Calculated properties

Task: estimate the PBE0 result for lanthanum lutetium oxide in P3m1, no. 156.
Answer: calculated Eg^dir 6.786 eV
When LaLuO3 (Pnma) is measured, the optical gap is 5.6 eV (at an unstated temperature, on a single crystal).

Q: What does HSE06@PBE give for HfZrBr4Cl4 in P2, no. 3 (+1.5% uniaxial strain along [100])?
A: The calculated Eg^dir is 4.346 eV.

Q: What does r2SCAN give for magnesium phosphide in P-3m1, no. 164?
A: The calculated Eg^dir is 2.547 eV.
As measured, Mg3P2 (Ia-3) has a band gap of 1.6 eV (approximate value).

Q: What does r²SCANh give for rhombohedral barium titanate in R3m, no. 160 (+1.2% biaxial strain in the (0001) plane)?
A: The calculated Eg^dir is 4.299 eV.
Measurements on unstrained BaTiO3 (tetragonal, P4mm) find a smallest direct gap of 3.13 eV (single crystal, 298 K, from k^2 extrapolation, optical absorption edge).

Q: What does HSE06@PBE give for silica in I4/mmm, no. 139 (at 9 GPa)?
A: The calculated Eg^dir is 7.181 eV.
When SiO2 (P42/mnm) at ambient pressure is measured, the optical gap is 8.75 eV (single crystal, 290 K, optical absorption threshold).

Task: estimate the r2SCAN result for La2YAlO6 (lanthanum yttrium aluminum oxide) in Amm2, no. 38.
Answer: calculated Eg^dir 3.610 eV

Q: What does r²SCAN+rVV10 give for Rb2Mg2SbBi in P4mm?
A: The calculated Eg^dir is 1.130 eV.

Q: What does HSE06 give for Ba2BiTaO6 in R-3 (-2% biaxial strain in the (0001) plane)?
A: The calculated Eg^dir is 3.706 eV.
Experiment gives Ba2BiTaO6 (R-3) a band gap of 3.2 eV (film, 40 nm, optical absorption).